Computed values

When VNb3Si2C2 [P3m1] is calculated with MS-B86bl, the theoretical band gap is 0.00 eV.
We ran r²SCAN on PtBaH4 [Immm] and found that its theoretical band gap is 2.45 eV.
We ran HSE on HfGeSe4 [I41/a] (+2.4% axial strain in the [100] direction) and found that its theoretical band gap is 0.00 eV.
We ran HSE on Cd3BeO4 [I-42m] (in the BeZn3O4 lattice) and found that its theoretical band gap is 1.76 eV.
When SnZnTe2 [R3m] is calculated with HSE, the theoretical band gap is 0.44 eV.
We ran DD-PBE0+SOC on ordered Hg0.25Zn0.75S0.5Se0.5 [Pm] (+1% axial strain in the [100] direction) and found that its theoretical band gap is 1.71 eV.
We ran HSE12s on ZrBi2SrO6 [R3] (at a pressure of 2 GPa) and found that its theoretical band gap is 4.29 eV.
When NbRhSn [F-43m] (+1.5% uniaxial strain along [111]) is calculated with GLLB-SC, the theoretical band gap is 1.27 eV.
When SnLa2PbO6 [R3] is calculated with HSE, the theoretical band gap is 3.80 eV.
When MgAl2ZrO6 [P-3m1] is calculated with HSE, the theoretical band gap is 3.20 eV.
When Cs3Ag3P2 [R-3m] is calculated with HSE, the theoretical band gap is 2.12 eV.
When Si2C3 [I-4m2] is calculated with r²SCAN, the theoretical band gap is 1.52 eV.
When RuPbTeO6 [P312] ((0001) plane strained biaxially by +1%) is calculated with HSE, the theoretical band gap is 1.78 eV.
When ordered Ti1.5Hf0.5CN [Cmmm] (in the Ti3NbC2N2 lattice) is calculated with HSE, the theoretical band gap is 0.00 eV.
We ran rSCAN on Heusler InCu2Sc [Fm-3m] and found that its theoretical band gap is 0.00 eV.
We ran vdW-DF3-opt2 on Re3Nb [P42/mmc] and found that its theoretical band gap is 0.00 eV.
Measurements on Al2GaN3 (alloy, P63mc) find a band gap of 4.87 eV (film, optical transmittance and reflectance). When Al2GaN3 [P4/nmm] ((110) plane strained biaxially by -2.4%) is calculated with TASK, the theoretical band gap is 3.92 eV.
We ran revPBE0 on LiIBr2 [P63/mmc] (+2% uniaxial strain along [1-100], other dimensions held) and found that its theoretical band gap is 2.59 eV.
We ran r2SCAN+D3(BJ) on ordered Na0.5Li0.5HSe [P1] and found that its theoretical band gap is 3.22 eV.
When Ag8Al [I4/mmm] is calculated with HSE, the theoretical band gap is 0.00 eV.
We ran HSE on Rb2TeCl4I2 [I4/mmm] (at a pressure of 4.5 GPa) and found that its theoretical band gap is 1.71 eV.
We ran GGA-PBEsol on Ga2HgPdLa [I-4m2] and found that its theoretical band gap is 0.00 eV.
We ran HSE on Ga3CuAs2Te2 [P-4m2] ((110) plane strained biaxially by +1%) and found that its theoretical band gap is 0.85 eV.
We ran r²SCAN on Zn2TiSnO6 [R3] (on the lattice of Zn2TiGeO6) and found that its theoretical band gap is 3.33 eV.